HSE06 gives PtFe4Ni3 [C2, monoclinic] (ε = +4.5% along [100], all other strain components zero) a theoretical bandgap energy of 0.00 eV.
HSE06+D3 gives C4H5NO4S [P-1] (+1.5% biaxial strain in the (001) plane) a theoretical bandgap energy of 5.01 eV.
WC predicts that CuZr [Pm-3m] (+1.5% uniaxial strain along [111]) has a theoretical bandgap energy of 0.00 eV.
HSE06 predicts that ReWCr10 [P-1, triclinic] has a theoretical bandgap energy of 0.00 eV.
SCAN+rVV10 gives Ga5Al3N4Sb4 [R3m] a theoretical bandgap energy of 0.00 eV.
HSE06 gives H2Ca2O3 [P-3m1] (+0.8% uniaxial strain along [11-20]) a theoretical bandgap energy of 5.62 eV.
AM05 gives hcp cobalt metal [P63/mmc, hexagonal] (90° magnetic spiral) a theoretical bandgap energy of 0.00 eV. Experiment gives Co (P63/mmc) a band gap of 0 eV (a metal, no gap).
HSE06 gives Mg2Mn2S3Se [Cm] (+1% uniaxial strain along [001]) a theoretical bandgap energy of 3.06 eV.
TM gives ordered Mg0.125Hg0.875Te [I-42m, tetragonal] a theoretical bandgap energy of 0.00 eV.
SOGGA gives SnPtS4 [P2/m, monoclinic] a theoretical bandgap energy of 0.98 eV.
HSE06 predicts that AlMo [R-3m, rhombohedral] has a theoretical bandgap energy of 0.00 eV.
HSE06+D3(BJ) gives C14H10 [P21] (at 2 GPa) a theoretical bandgap energy of 3.43 eV.